InAl₂BP₄ (P3m1, #156); PET-OMat-S (machine-learned potential); volume: 19.8 Å³ per atom
LiGeNbO₅ (Pnma, #62), -1% strain applied along the [100] axis; PET-OMAD-S (machine-learned potential); volume: 12.2 Å³ per atom [experimental value: unstrained LiGeNbO5 (Pnma): volume = 12.18 Å³/atom (diffraction)]
AuYH₄ (Cmmm, #65); r2SCAN+rVV10; volume: 10.8 Å³ per atom
Ba₃MgSn₄O₁₂ (Pmm2, #25); MACE-MPA-0 (machine-learned potential); volume: 14.4 Å³ per atom